First-principles data

- tetragonal NaTaO3 [P4/mbm]: r²SCAN heat of formation -2.89 eV atom⁻¹; vs experimental value: NaTaO3 (orthorhombic perovskite, Pnma): formation enthalpy = -1378 kJ/mol (powder, 298 K, oxide melt solution calorimetry with thermochemical cycle)